[GFN1-xTB (tight binding)] In3GaN4 (space group P3m1): volume = 16.1 Å³/atom
[PBEsol] SiGe2P4 (space group No. 11): volume = 22.4 Å³/atom
[Tersoff (force field)] GeSi3 (space group Fmm2), -1% uniaxial strain along [001]: volume = 21.9 Å³/atom
[rev-vdW-DF2] ZnAgMg2 (space group No. 225): volume = 18.2 Å³/atom
[PBEsol] alpha-LiIO3, uniaxial strain ∥ [0001]: +2%: volume = 13.0 Å³/atom; vs experiment: unstrained LiIO3 (P63): volume 13.44 Å³/atom (diffraction)
[MACE-MPA-0 (machine-learned potential)] matlockite-type BaFCl (space group No. 129): volume = 24.4 Å³/atom; vs experiment: volume 23.56 Å³/atom (diffraction)
[PET-OMat-S (machine-learned potential)] NaCl-type SnSe, (110) biaxial strain, ε = +1.2%: volume = 28.2 Å³/atom; vs experiment: unstrained SnSe (Fm-3m): volume 27.27 Å³/atom (diffraction)
[GFN1-xTB (tight binding)] NbTi3C4 (space group No. 215): volume = 12.0 Å³/atom
[r²SCAN] PtZn2Li (space group No. 225): volume = 13.8 Å³/atom
[SevenNet-0 (machine-learned potential)] Al5CuMoTa (space group No. 123), (001) biaxial strain, ε = -1%: volume = 15.1 Å³/atom
[SevenNet-0 (machine-learned potential)] AgLiF2 (space group No. 12): volume = 12.8 Å³/atom
[EAM (force field)] PdAu (space group R-3m), -1.2% uniaxial strain along [1-100]: volume = 15.8 Å³/atom
[PBEsol] Sn3GeSi2 (space group No. 156), (10-10) biaxial strain, ε = +1%: volume = 27.8 Å³/atom
[PBEsol] Zn3MgO4 (space group No. 25): volume = 11.9 Å³/atom
[LDA] Bi4NO4I (space group No. 12): volume = 18.3 Å³/atom
[r²SCAN] Pt4GeSi (space group No. 187): volume = 15.3 Å³/atom